Crystal; Space group; System; Method; Remark; Result; experiment
BaPdNiAs₂; I-4m2; -1% biaxial strain in the (110) plane; PBEsol; -; average volume per atom 20.3 Å^3/atom; -
Ca₃Zn₂O₅; R-3m; -; MACE-MPA-0 (machine-learned potential); -; "VRH shear modulus G 37.43 GPa; Hill-averaged Young's modulus 102.3 GPa; C11 197.3 GPa; C12 108.1 GPa; C13 76.05 GPa; C33 237.1 GPa"; -
MgZnO₂; P3m1; -; HSE06+D3(BJ)-ATM; -; calculated energy band gap 3.41 eV; Mg0.5Zn0.5O (alloy): band gap = 4.5 eV (film)
YSc3AlN5; Cm; -; LDA; -; calculated minimum direct band gap 1.099 eV; -
B₂NAs; R3m; on the lattice of B2NP; TPSS; -; electronic density of states near the Fermi level (within about 0.2 eV) 0.081 states/eV per atom; -
double perovskite cesium sodium indium chloride; -; -0.8% biaxial strain in the (001) plane; PBEsol; -; "energy difference ΔE with respect to the unstrained lattice 0.743 meV/atom; direction-averaged in-plane stress σip (positive for tension) -0.414 GPa"; -
Y2Se2Te; -; sheet; HSE06; doubtful; E_vac − E_VBM 6.22 eV; -
NaSbSeTe; -; sheet, +1.2% uniaxial strain along a shortest lattice vector; RPBE; -; electron affinity (EA) 4.32 eV; -
Ruddlesden-Popper distrontium stannate; I4/mmm; -1.2% biaxial strain in the (100) plane; SevenNet-0 (machine-learned potential); -; wavenumber of the lowest-lying optical phonon at the Brillouin zone centre (negative if imaginary) 78.82 cm^-1; -
PtNi3SiGe3; Pm; -1.2% biaxial strain in the (001) plane; PET-OMat-S (machine-learned potential); -; "energy difference ΔE with respect to the unstrained lattice 2.598 meV/atom; direction-averaged in-plane stress σip (positive for tension) -2.478 GPa"; -
SrLaFe₂O₆; P4/mmm; +2% uniaxial strain along [001]; PBEsol; -; mean transverse normal strain -0.526 %; -
W₂Mo₂S₃Te₅; Pm; -; LDA; -; electron effective mass m* 0.67 mₑ; -
B1 calcium monosulfide; -; -; revPBE+D3(BJ); -; average volume per atom 22.1 Å^3/atom; volume = 23.03 Å³/atom (diffraction)
BN (boron nitride); P6₃/mmc; started as NiAs type; GFN1-xTB (tight binding); -; relative total energy (P-6m2 phase taken as zero) 1863 meV/atom; -
CoCuSi2; Pmc21; -; LDA; -; electronic density of states near the Fermi level (within about 0.2 eV) 0.303 states/eV per atom; -
Si₂GeN₄; P2₁/m; -; PET-OMAD-S+D3(BJ) (machine-learned potential); -; average volume per atom 10.9 Å^3/atom; -